Computed values

Formula, Symmetry, System, Method, Result, experiment
Ti4CN2, Cmcm, (023) surface, r²SCAN+rVV10, vacuum work function 3.67 eV, -
Gd2Pd2In, P4/mbm, (201) surface, DFT-r2SCAN, surface energy 1.08 J/m^2, -
Pd4AuB, C2/c, (100) surface, the study of adsorption in the RPA (on RPBE's orbitals and structures), RPA energy of CO bound to a single surface atom minus that at its lowest-energy other site 0.01 eV, -
Cs2AgVS4, Fddd, -, r²SCAN+rVV10, compression modulus 20 GPa, -
NaLaMgTeO6, P21/m, -, HSE06+D3, magnetic moment per atom 0.00 μB per atom, -
TiAl3-type TaNi3, -, -, DFT-r2SCAN, cell volume per atom 12.0 Å³/atom, volume = 12.26 Å³/atom (diffraction)
V2Mo13, P-1, (0 3 2) surface plane, DFT-r2SCAN, vacuum work function 4.54 eV, -
ZnIn2GeP4, I-42m, (2 1 1) surface plane, DFT-r2SCAN, surface energy 0.81 J/m^2, -
YSc15Ta16O64, C2, -, DFT-r2SCAN, cell volume per atom 11.7 Å³/atom, -
BiAuTe, C2/m, (1 0 0) surface plane, r²SCAN+rVV10, vacuum work function 4.18 eV, -
La2Co2Ge2C, C2/m, -, DFT-r2SCAN, magnetic moment per atom 0.00 μB per atom, -
MgZr3N, Pmn21, -, DFT-r2SCAN, mass per unit volume 5.50 g/cm3; signed distance to the hull of all other phases (positive above) 153 meV/atom; atomisation energy per atom 5.40 eV/atom; DOS at the Fermi level 0.68 per eV per atom, -